Computed values

## SnCo3Mn2 (No. 164)
PBEsol results
V/N: 12.3 Å^3/atom

## FeMnCsCl6 (No. 162)
r²SCAN results
V/N: 30.8 Å^3/atom

## B2NSb (No. 156)
r2SCAN+rVV10 results
V/N: 13.9 Å^3/atom

## MgInB4 (P6/mmm)
PBEsol results
V/N: 10.2 Å^3/atom

## Pt2SnHfS8 (No. 12), ordered C2/m structure with 67% unlike-atom pairs
PET-OMAD-S+D3(BJ) (machine-learned potential) results
V/N: 19.6 Å^3/atom

## Pb4BeS5 (No. 166)
r²SCAN results
V/N: 23.6 Å^3/atom

## PuSe2 (No. 129), +0.5% biaxial strain parallel to (001)
r²SCAN results
V/N: 23.9 Å^3/atom

## CoZnO2 (No. 47)
rigid-ion Morse (force field) results
remark: doubtful
V/N: 9.3 Å^3/atom

## C18H12AgS12 (No. 2)
rVV10 results
V/N: 12.9 Å^3/atom

## Nb2C (P-3m1)
PBEsol results
V/N: 13.8 Å^3/atom

## Au5SbS4 (No. 2)
PBEsol results
V/N: 21.1 Å^3/atom

## Cd6S5Te (R3), at 4.5 GPa
PBEsol results
V/N: 24.4 Å^3/atom

## TiIn2NaCl6 (No. 148)
PET-OMat-S (machine-learned potential) results
V/N: 27.7 Å^3/atom

## Dy2BiO2 (I4/mmm)
PET-OMat-S (machine-learned potential) results
V/N: 20.5 Å^3/atom

## Cs2SnF2I4 (I4/mmm)
PET-OMat-S (machine-learned potential) results
V/N: 43.7 Å^3/atom

## Cs2Mg2KTlTe4 (Cm)
r²SCAN results
V/N: 42.0 Å^3/atom

## LaOBr (No. 129)
rev-vdW-DF2 results
V/N: 21.2 Å^3/atom
experiment: volume = 21.07 Å³/atom (diffraction)

## Mn3Se4 (P63/m), no spin
r²SCAN results
V/N: 17.8 Å^3/atom

## PdPt7 (No. 225), at p = 12 GPa
WC results
V/N: 14.5 Å^3/atom

## Mn3Fe2Co2 (R3m)
MEAM (force field) results
V/N: 11.7 Å^3/atom

## BeTe (F-43m), +0.8% biaxial strain in the (111) plane
GFN1-xTB (tight binding) results
V/N: 21.7 Å^3/atom

## ordered Pd2AgZn0.5Cd0.5 (No. 123)
LDA results
V/N: 14.9 Å^3/atom

## Au2Ni (No. 63)
PBEsol results
remark: doubtful: it relaxed to a cell whose proportions differ from the given one's by over 8%
V/N: 14.8 Å^3/atom

## Zn6Sn (R-3m)
PET-OMat-S (machine-learned potential) results
V/N: 17.9 Å^3/atom